First-principles data

With WC, we obtain for SrC₂ (P-1, triclinic) (with the lattice vectors of CaC₂) (remark: without LO-TO splitting) a highest-frequency Γ mode without LO–TO splitting of 1898 cm⁻¹. In the lab, unstrained SrC2 (I4/mmm) shows a highest zone-centre phonon of 1850 cm⁻¹ (powder). With PET-OMat-S (machine-learned potential), we obtain for AgCu2Sb4 (R-3m) (remark: without LO-TO splitting) a highest-frequency Γ mode without LO–TO splitting of 147 cm⁻¹. Calculations on Ru6Cd5P (Immm) with PET-OMat-S (machine-learned potential) (remark: without LO-TO splitting) yield a highest-frequency Γ mode without LO–TO splitting of 407 cm⁻¹. With SevenNet-0 (machine-learned potential), we obtain for Cs₂NaNbOBr₅ (I4mm, tetragonal) (remark: without LO-TO splitting) a highest-frequency Γ mode without LO–TO splitting of 921 cm⁻¹. With PET-OMat-S (machine-learned potential), we obtain for Fe₄MnPdPt₄Ni₂ (P4mm, tetragonal) (remark: without LO-TO splitting) a highest-frequency Γ mode without LO–TO splitting of 255 cm⁻¹. With DFT (PBEsol), we obtain for Y₂O₂Te (I4/mmm, tetragonal) (remark: without LO-TO splitting) a highest-frequency Γ mode without LO–TO splitting of 516 cm⁻¹. With DFT (PBEsol), we obtain for Ta₂FeIr₃ (Cmmm, orthorhombic) (remark: without LO-TO splitting) a highest-frequency Γ mode without LO–TO splitting of 230 cm⁻¹. Calculations on Mo₂CoGe (F-43m, cubic) with SevenNet-0 (machine-learned potential) (remark: without LO-TO splitting) yield a highest-frequency Γ mode without LO–TO splitting of 125 cm⁻¹.